First-principles data

formula	space group	system	theory	result	experiment
BiSbTe2O7	C2/m, #12	-	r2SCAN	electron effective mass 0.76 m0	-
ordered WS0.75Se1.25	Pm, #6	+1.6% biaxial strain in the (001) plane	rev-vdW-DF2	V/N 20.1 Å³/atom	-
BaAg2	P6/mmm, #191	-	HSE06	V/N 30.6 Å³/atom	BaAg2 (Imma): volume = 27.99 Å³/atom (293 K, diffraction)
CsRbRhCl4Br2	I-4m2, #119	-	PBEsol+SOC	net magnetization 0.09 μB/atom	-
GeBi2Se2Te2	R-3m, #166	at 2 GPa	BLYP	D(E) averaged from about 0.2 eV below to about 0.2 eV above EF 0.429 states/eV per atom	-
La2Pt3ZnSn4	P-4m2, #115	-1.5% biaxial strain in the (001) plane	OFR2	D(E) averaged from about 0.2 eV below to about 0.2 eV above EF 0.408 states/eV per atom	-
MoPtGa	Cmmm	+1% uniaxial strain along [100]	r2SCAN	lattice parameter along the a axis 3.915 angstrom; unit-cell parameter b 11.76 angstrom; lattice parameter c 3.978 angstrom; mass density 13.08 g/cm3; mean nearest-neighbour distance 2.609 angstrom; shortest Mo nearest-neighbour distance 2.522 angstrom	-
Co5Ni2	C2/m, #12	-	r2SCAN	net magnetization 1.48 μB/atom	-